{"formula": "Pd7Se2", "sg": "P21/c", "case": "-2.4% biaxial strain in the (010) plane", "lab value": "unstrained Pd7Se2 (P21/c): volume = 15.45 Å³/atom (diffraction)", "xc": "GGA-PBEsol", "average volume per atom [A^3/atom]": 15.1}